Heusler NbCo₂Al (Fm3̄m)
functional: SCAN
density of states N(E) averaged over approximately EF ± 0.2 eV: 0.206 states/eV per atom
Fermi velocity averaged over the Fermi surface: 4.738 10⁵ m/s
spin polarisation in the vicinity of the Fermi level: 99.94 %
maximum atom-resolved spin moment: 1.195 μ_B
experimental value: ordered moment 0.67 μB (for Co)

Ta8Nb2Pd (C2/m), +1.6% uniaxial strain along [010], other dimensions held
functional: EV93
density of states N(E) averaged over approximately EF ± 0.4 eV: 0.989 states/eV per atom

cubic ZrPdAuPb intermetallic (F4̄3m)
functional: HSEsol
density of states N(E) averaged over approximately EF ± 0.2 eV: 0.303 states/eV per atom
Fermi velocity averaged over the Fermi surface: 8.696 10⁵ m/s

trigonal Ta₂TiSi₂C₅ (P3m1), ordering with P3m1 symmetry, 30% of pairs unlike
functional: OFR2
remark: doubtful: it includes the strain energy of another functional's geometry
energy difference ΔE with respect to the P3m1 arrangement having 20% dissimilar-atom pairs: 18.32 meV atom⁻¹

monoclinic Rb₂K₂AuBr₂Cl (P2/m), (001) plane strained biaxially by +3.6%, remaining dimensions unchanged
functional: LDA
energy relative to the unstrained structure: 12.23 meV atom⁻¹
average in-plane stress (tensile positive): 1.527 GPa

MnPd5As (P4/mmm), spins 120° spiral
functional: PBEsol
remark: doubtful
energy difference ΔE with respect to the FM-initialised solution: 88.82 meV per Mn atom

tetragonal MgMnCu₄Zn₂ intermetallic (P4/mmm), (100) biaxial strain, ε = -3%
functional: r2SCAN
theoretical band-gap energy: 0.00 eV

orthorhombic Nb₄Ru₂CoCu intermetallic (Amm2)
functional: PET-OMat-S (machine-learned potential)
atomic volume: 15.5 Å^3/atom

antimonselite (Sb₂Se₃), shear strain of +4.5% between the [001] and [010] directions
functional: rev-vdW-DF2
theoretical smallest direct gap: 0.789 eV
experimental value: unstrained Sb2Se3 (orthorhombic, Pnma): smallest direct gap 1.17 eV (298 K)

3R-GaSe
functional: r2SCANh
theoretical smallest direct gap: 1.966 eV
experimental value: band gap 2.1 eV (Photoluminescence)

rhombohedral MoCo intermetallic (R3̄m)
functional: WC
remark: not the ground state
atomic volume: 13.0 Å^3/atom

GeAs2S2Te2 (Pmm2), at 0.5 GPa
functional: HSE06
remark: doubtful
density of states N(E) averaged over approximately EF ± 0.4 eV: 0.267 states/eV per atom

monoclinic Li₇Mg₅Ni₄Ag₂ intermetallic (Cm), (001) biaxial strain, ε = -0.5%
functional: PET-OMAD-S (machine-learned potential)
energy relative to the unstrained structure: 0.248 meV atom⁻¹
average in-plane stress (tensile positive): -0.535 GPa

tetragonal Pd₅Cu₄ intermetallic (I4/mmm), (100) biaxial strain, ε = -1%
functional: HSE06
density of states N(E) averaged over approximately EF ± 0.2 eV: 0.333 states/eV per atom
energy relative to the unstrained structure: 1.977 meV atom⁻¹
average in-plane stress (tensile positive): -2.307 GPa

triclinic C₁₀H₇N₃ (P1̄), (010) biaxial strain, ε = +2.4%
functional: HSE06+D3(BJ)
theoretical band-gap energy: 3.17 eV

tetragonal calcium lead molybdenum oxide CaPbMo₂O₈ (I4̄)
functional: SevenNet-l3i5 (machine-learned potential)
Voigt–Reuss–Hill shear modulus: 24.87 GPa
Hill-averaged Young's modulus: 66.11 GPa
C11: 104.4 GPa
C12: 49.54 GPa
C13: 46.04 GPa
C33: 91.02 GPa

tetragonal Ta₂MnIn intermetallic (P4/mmm)
functional: PBEsol
remark: doubtful
Fermi velocity averaged over the Fermi surface: 3.663 10⁵ m/s

hexagonal RbPbBi intermetallic (P6₃mc), (112̄0) plane strained biaxially by +3%, remaining dimensions unchanged
functional: PBE0
theoretical band-gap energy: 0.86 eV

SrRhO6I (P312)
functional: TPSS
remark: doubtful: it includes the strain energy of another functional's geometry
E_f: -1.18 eV per atom

hcp Ru (P6₃/mmc), uniaxially strained by +1.5% along [112̄0]
functional: EAM (force field)
atomic volume: 13.9 Å^3/atom
experimental value: unstrained Ru (P63/mmc): volume 13.57 Å³/atom (diffraction)

HP1-SiS₂, uniaxially strained by -1.2% along [001]
functional: HSE06+D3
effective mass of electrons: 0.64 m_e

trigonal Rh₅NiCu₄ intermetallic (P3m1)
functional: HSEsol
density of states N(E) averaged over approximately EF ± 0.2 eV: 0.766 states/eV per atom

rhombohedral iron cobalt silicide Fe₃CoSi₄ (R3), (0001) biaxial strain, ε = +3.6%
functional: r2SCAN
magnetic moment per atom: 0.44 μ_B/atom

monoclinic Y₃Zn₄Al₂ intermetallic (C2/m)
functional: HISS
theoretical band-gap energy: 0.00 eV